Computed values

r²SCAN gives ReF4 (rhenium tetrafluoride) (space group C2/m) a theoretical min. direct gap of 1.98 eV.
HSE06 predicts that CuLuPbTe3 (space group Cmcm) has a theoretical min. direct gap of 1.58 eV.
Experiment gives CaB2O4 (calciborite, Pccn) a density of 2.88 g/cm³ (measured specific gravity). HSE06 gives CaB2O4 (calcium metaborate) (space group I-4) a theoretical min. direct gap of 8.70 eV, a density of 3.16 g/cc and an energy relative to competing phases of 91 meV per atom.
HSEsol predicts that SnBaCs2I6 (space group P4/mmm) has a theoretical min. direct gap of 2.03 eV and a density of 4.04 g/cc.
When SnCl2 (Pnma) is measured, the band gap is 3.9 eV (300 K, diffuse reflectance). HSE06 predicts that PbCl2-type tin(II) chloride has a theoretical min. direct gap of 4.16 eV.
HSE06 predicts that MgNa2I4 (space group I-4) has a theoretical min. direct gap of 4.72 eV.
HSE06 gives BiLuNa2S4 (space group I-4m2) a theoretical min. direct gap of 1.50 eV.
HSE06 predicts that Tl4OCNCl3 (space group R3m) has a theoretical min. direct gap of 3.24 eV.
r²SCAN gives ZnEuCsO3 (space group Cmcm) a theoretical min. direct gap of 0.59 eV.
Measurements on HgTe (F-43m) find a band gap of 0 eV (a semimetal, at an unstated temperature). rVV10 predicts that cinnabar-type mercuric telluride has a theoretical min. direct gap of 0.55 eV.
HSE06 gives AlSrLiAs2 (space group Pmc2_1) a theoretical min. direct gap of 1.32 eV.
HSE06 gives KSiBO4 (space group P31c) a theoretical min. direct gap of 7.27 eV, a density of 2.88 g/cc and an energy relative to competing phases of 32 meV per atom.